First-principles data

Crystal & Space group & System & experiment & Theory & Remark & Result \\
\hline
AgKBr2 & P-3m1 & on the lattice of KAgCl2 & - & PBEsol & - & mean electron effective mass 0.27 m_e \\
NbTeF2 & P4/mmm & +1.2% biaxial strain in the (001) plane & - & PBEsol & - & volume 22.5 Å³/atom \\
TiSc2SrO6 & R3 & - & - & LDA & - & volume 11.8 Å³/atom \\
Hf3ZrSe3STe4 & Cm & - & - & LDA & - & density of states within about 0.4 eV of the Fermi level 0.235 states/eV per atom \\
Sn3LiO4 & Cmmm & at 20 GPa & - & LDA & doubtful: it relaxed to a cell whose proportions differ from the given one's by over 8% & volume 11.5 Å³/atom \\
Al3Sc5N8 & P2/m & Pm order with 54% unlike pairs & - & revPBE & doubtful: it includes the strain energy of another functional's geometry & energy relative to the Pm order with 33% unlike pairs 49.60 meV/atom \\
Ca2Y2CBi2 & P-6m2 & - & - & PET-MAD-S 1.6 (machine-learned potential) & - & bulk modulus 48 GPa \\
LiMgPdAu & F-43m & - & - & PBE & - & density of states within about 0.2 eV of the Fermi level 0.333 states/eV per atom; mean Fermi velocity 8.371 10⁵ m/s; elastic constant C11 79.25 GPa; elastic constant C12 86.28 GPa; elastic constant C44 43.38 GPa \\
hcp palladium & P63/mmc & - & - & PBEsol & - & mean Fermi velocity 2.382 10⁵ m/s \\
TaBaO3 & Pm-3m & - & - & r2SCAN & - & density of states within about 0.2 eV of the Fermi level 0.239 states/eV per atom \\
SnTiCaPbO6 & F-43m & - & - & PBEsol & - & volume 12.5 Å³/atom \\
HfZrO4 & Cmmm & - & - & HSE06@PBE & - & computed smallest direct gap 5.545 eV \\
W3NbSe8 & Pmm2 & -2% uniaxial strain along [100] & - & optB88-vdW & - & computed band gap 0.00 eV \\
AlMoWTi & F-43m & - & - & PBE & - & density of states within about 0.2 eV of the Fermi level 1.068 states/eV per atom; mean Fermi velocity 2.410 10⁵ m/s; Drude plasma energy (mean over directions) 3.544 eV; resistivity times mean free path, ρλ (mean over directions) 12.11 10⁻¹⁶ Ω m² \\
SnNiLaH2 & P63/mmc & - & - & PBE & - & volume 14.9 Å³/atom \\
Bi2CoSr2O6 & Cmmm & - & - & PBE+U & - & largest spin moment on one atom 2.920 μB \\
Mn2Sr2O5 & Pbam & +0.75% biaxial strain in the (010) plane & unstrained Mn2Sr2O5 (Pbam): volume 12.58 Å³/atom (diffraction) & PBEsol & not the ground state & volume 12.6 Å³/atom \\
Zn2AsBr & R3m & +2.25% shear strain between [0001] and [1-100] & - & optB88-vdW & without LO-TO splitting & highest zone-center phonon frequency 266 cm-1 \\
ScInCd3O6 & R3m & - & - & SevenNet-l3i5 (machine-learned potential) & - & formation energy -1.63 eV/atom \\
CsLiTa2O6 & Fm-3m & - & - & PBEsol & doubtful & hole mass (harmonic mean over directions) 1.506 m_e \\
Ti2S3Te & P3m1 & on the lattice of Mo2S3Te & - & vdW-DF-cx & - & net magnetic moment 0.00 μB/atom \\
KCs2AsI6 & Fm-3m & - & - & PET-OMat-S (machine-learned potential) & - & volume 49.6 Å³/atom \\
Ag3Bi2SbS6 & P-3m1 & - & - & HSE06+D3(BJ) & - & computed band gap 0.77 eV \\
Cd8SSe7 & Pm & +3% shear strain between [100] and [010] & - & PBE & - & mean electron effective mass 0.08 m_e \\